First-principles data

| formula | symmetry | functional | volume [Å³/atom] | experimental value |
|---|---|---|---|---|
| CoPdSb2 | P-3m1, trigonal | DFT-r2SCAN | 18.5 | - |
| Zr2SiN | P63/mmc, hexagonal | r²SCANh | 15.4 | - |
| CaCu4Al6 | P-6m2, hexagonal | DFT-r2SCAN | 15.5 | - |
| LaNb3O9 | C2/m | DFT-HSE06 | 14.0 | - |
| chalcopyrite CuAlTe2 | - | DFT-PBEsol | 26.8 | - |
| InNbF6 | R-3, rhombohedral | DFT-r2SCAN | 19.1 | - |
| ScInSe2 | R-3m, rhombohedral | DFT-r2SCAN | 25.5 | - |
| YBO3 | Pnma, orthorhombic | DFT-r2SCAN | 12.0 | YBO3 (Cmcm): volume 10.89 Å³/atom (diffraction) |
| PbZnC8O8N12H20Cl4 | P-1, triclinic | HSE06+D3 | 10.8 | - |
| YFe5Al7 | Imm2 | DFT-r2SCAN | 14.5 | - |
| BaLaBi2S6 | P21/c, monoclinic | r²SCAN+rVV10 | 25.6 | - |
| YNiAl3 | Pnma, orthorhombic | DFT-r2SCAN | 17.3 | - |
| PrEuRuH6 | F-43m, cubic | DFT-r2SCAN | 11.3 | - |
| Ca3MgO4 | Cmmm | r²SCAN0 | 12.6 | - |
| LaPd2Sb2 | P4/nmm | r²SCAN+rVV10 | 22.7 | - |
| Cu8MgZn15Al8S32 | I-4, tetragonal | B3LYP | 20.2 | - |